Simulation summary

1. tetragonal Ga8RhY2 (0 0 1) (P4/mmm): DFT-r2SCAN specific surface energy 0.85 J m⁻²
2. rhombohedral cadmium titanium oxide, V_Ti^0 center, Ti-rich: DFT-r2SCAN energy of formation 13.84 eV
3. Zr3Al (Pm-3m): DFT-r2SCAN bulk modulus B 102 GPa
4. Ba2In2O5 (P21/c): DFT-r2SCAN atomic volume 22.8 Å^3/atom; vs measured: Ba2In2O5 (Ima2): volume = 16.97 Å³/atom (diffraction)
5. cubic Al32N31Sb (P-43m): DFT-r2SCAN E_f -1.46 eV/atom
6. C54 titanium disilicide (Fddd), face: (0 0 1), rich: Si: DFT-r2SCAN E_surf of the energetically preferred (001) termination in the Si-rich limit 1.85 J m⁻²
7. cubic zirconium vanadate (Pa-3): r2SCAN+U bulk modulus B 76 GPa; vs measured: bulk modulus = 17 GPa (high-pressure synchrotron X-ray powder diffraction)
8. tetragonal Al23Ca16GaO52 (I-4): DFT-r2SCAN E_f -3.25 eV/atom